First-principles data

GGA-PBEsol run on RuCo2IrSi8 (Pmmm) finished: formation energy = -0.5 eV per atom
SevenNet-l3i5 (machine-learned potential) run on Cs2PtCl3I3 (R3m) finished: formation energy = -1.1 eV per atom
r²SCAN run on InAuSb2 (P3m1) (remark: doubtful: it includes the strain energy of another functional's geometry) finished: formation energy = 0.0 eV per atom
GGA-PBEsol run on ZrWC2 (Pmm2) (remark: doubtful: it includes the strain energy of another functional's geometry) finished: formation energy = -0.1 eV per atom
r²SCAN run on MgSnO3 (R32) (remark: doubtful: it includes the strain energy of another functional's geometry) finished: formation energy = -2.4 eV per atom
AM05+SOC run on antiperovskite Sc3AlC (Pm-3m) (remark: doubtful: it includes the strain energy of another functional's geometry) finished: formation energy = -0.6 eV per atom
LDA run on SbNbSe4 (P-6m2) finished: formation energy = -0.4 eV per atom
LDA run on InTe (P63/mmc) finished: formation energy = -0.3 eV per atom; vs observed: InTe (I4/mcm): formation enthalpy = -71.2 kJ/mol, or -0.369 eV/atom (298.15 K, direct synthesis in a calorimetric bomb)
SevenNet-l3i5 (machine-learned potential) run on GeSi5 (P3m1) finished: formation energy = 0.0 eV per atom
r²SCAN run on TiMoAl4 (Amm2) finished: formation energy = -0.3 eV per atom
r²SCAN run on ScSbO4 (I41/amd) (remark: doubtful: it includes the strain energy of another functional's geometry) finished: formation energy = -2.3 eV per atom
GGA-PBE run on CaLa4HgSe8 (I-4) finished: formation energy = -1.7 eV per atom
PBE+U run on AgInV2O6 (Cmcm) finished: formation energy = -1.9 eV per atom
GGA-PBE run on Y3Co6NiC2 (P63/mmc) finished: formation energy = -0.3 eV per atom
GGA-PBE run on Mo2Pt2Cu (I4mm) finished: formation energy = -0.2 eV per atom
LDA run on Na6CdCl8 (Fm-3m) (remark: doubtful: it includes the strain energy of another functional's geometry) finished: formation energy = -1.8 eV per atom